Calculated properties

tetragonal SnHg3S4 (P4/mmm) by DFT (LDA) -> average volume per atom 20.5 Å^3/atom
orthorhombic WMoSe4 (Pmmn), ε_[001] = -1.5%, uniaxial by PET-OMAD-S+D3(BJ) (machine-learned potential) -> average volume per atom 18.6 Å^3/atom
orthorhombic Sm2Mn3Ir9 (Cmcm) by DFT (PBE) -> cell length a 13.17 Å, unit-cell parameter b 7.725 Å, c 8.950 Å
β-quartz SiO2, (11-20)-plane biaxial strain: +3%, cell clamped out of plane by DFT (PBE) -> average in-plane normal stress (+ tensile, − compressive) 8.421 GPa
cubic Cu2IrGa (Fm-3m), using the Cu2CoGa cell parameters by DFT (PBE) -> theoretical energy gap 0.00 eV
tetragonal YB5C (P4mm) by DFT (PBEsol) -> density of states at the Fermi energy 0.259 states/eV per atom
tetrataenite (NiFe), biaxial ε∥ = -1.5%, (100) plane by EAM (force field) (remark: without LO-TO splitting) -> highest phonon wavenumber at q = 0 (without LO–TO splitting) 313 cm-1
SrPBr (I4mm) by DFT (PBEsol) -> formation energy from the elements -0.84 eV atom⁻¹
CdCl2, two-dimensional (2D) nanosheet, ε_biax = +1.6% in plane by LAK -> ionisation energy 8.62 eV
cubic ZnTe (F-43m) by Stillinger-Weber (force field) -> polycrystalline shear modulus in the Voigt-Reuss-Hill approximation 19.99 GPa, modulus of elasticity (Hill average) 53.05 GPa, C11 72.97 GPa, C12 40.18 GPa, C44 22.81 GPa, Poisson's ratio (Hill) 0.327; vs measured: shear modulus 23 GPa (polycrystal, 298 K), Young's modulus 61.1 GPa, C11 71.3 GPa (cubic), C12 40.7 GPa (cubic), C44 31.2 GPa (300 K), Poisson's ratio 0.3
monoclinic Ni3Au3Sn2 (Pm) by DFT (r2SCAN) (remark: doubtful: it includes the strain energy of another functional's geometry) -> formation energy from the elements -0.01 eV atom⁻¹
hexagonal LaC6 (P6_3/mmc) by MACE-MPA-0 (machine-learned potential) -> lowest zone-centre optic mode frequency (negative when imaginary) 45.26 cm-1
trigonal CSi3 (P3m1) by PET-MAD-S 1.6 (machine-learned potential) -> formation energy from the elements 0.28 eV atom⁻¹
Y2Se3, sheet by DFT (PBE) -> cell length a 4.151 Å, nearest-neighbor distance averaged over all atoms 2.815 Å, height difference Δz between the highest and lowest atoms 6.482 Å
trigonal GeSb4Te7, biaxial ε∥ = -1.6%, (0001) plane by rVV10 (remark: without LO-TO splitting) -> highest phonon wavenumber at q = 0 (without LO–TO splitting) 164 cm-1
monoclinic LaYRu4Sb4 (C2/m) by DFT (PBE) -> density of states N(E) averaged over approximately EF ± 0.2 eV 0.477 states/eV per atom
orthorhombic CSi7 (Amm2), ε_[010] = -1%, uniaxial by DFT (PBEsol) -> average volume per atom 17.3 Å^3/atom
W2MoSi6 (C222), +1.5% uniaxial strain along [100] by hybrid DFT (HSE06) -> theoretical smallest direct gap 0.974 eV
monoclinic SiBr3 (C2/m) by r²SCAN+D3(BJ) -> cell length a 6.611 Å, unit-cell parameter b 11.43 Å, c 7.471 Å, ρ_calc 3.315 g/cc, nearest-neighbor distance averaged over all atoms 2.202 Å, lattice parameter β (conventional cell) 108.0 °; vs measured: a = 6.633, b = 11.438, c = 7.507 Å (single crystal, 173 K, single-crystal X-ray diffraction, on the paper's own axes)
NaCl-type HgTe by r²SCAN+rVV10 -> average volume per atom 27.8 Å^3/atom; vs measured: HgTe (F-43m): volume 33.70 Å³/atom (diffraction)
tetragonal Pb2SnZrO6 (P4/mmm) by DFT (PBEsol) -> formation energy from the elements -1.96 eV atom⁻¹
trigonal Ti2PbCN2 (P3m1), using the Ti2NiCN2 cell parameters by r²SCAN+rVV10 -> theoretical energy gap 0.00 eV
orthorhombic PbSi3C4 (Amm2), ordered, space group Imm2 by GFN1-xTB (tight binding) -> total energy with respect to the Amm2-ordered phase 0.006 meV atom⁻¹
LuF3 (P-3m1), at 8 GPa by DFT (PBEsol) -> ρ_calc 7.836 g/cc, relative volume change -6.876 %; vs measured: LuF3 (orthorhombic, Pnma) at ambient pressure: density 8.3 g/cm³ (298 K)
hexagonal Nb3VN4 (P-6m2) by DFT (PBE) -> formation energy from the elements -1.13 eV atom⁻¹
MnS, two-dimensional (2D) nanosheet by DFT (PBEsol) -> nearest-neighbor distance averaged over all atoms 2.222 Å, height difference Δz between the highest and lowest atoms 2.755 Å, cell length a 3.487 Å, average Mn-site bond length (4 nearest neighbors) 2.222 Å
Sn2HfTiO6 (P4/mmm) by CHGNet 0.3.0 (machine-learned potential) -> average volume per atom 13.3 Å^3/atom
orthorhombic TiVSi4 (F222) by DFT (r2SCAN) -> average volume per atom 13.2 Å^3/atom
HfZr2Si3C6 (P31m) by DFT (PBE) -> theoretical energy gap 0.94 eV
orthorhombic AlGa2PAs2 (Imm2) by DFT (PBE) (remark: doubtful) -> static dielectric constant ε0 13.8
orthorhombic LiCuVO4, biaxial ε∥ = -1.5%, (010) plane by MACE-MPA-0 (machine-learned potential) -> average volume per atom 10.5 Å^3/atom; vs measured: unstrained LiCuVO4 (Imma): volume 10.29 Å³/atom (diffraction)
SiGeO4 (P21) by DFT (PBEsol) -> electron effective mass 0.55 m0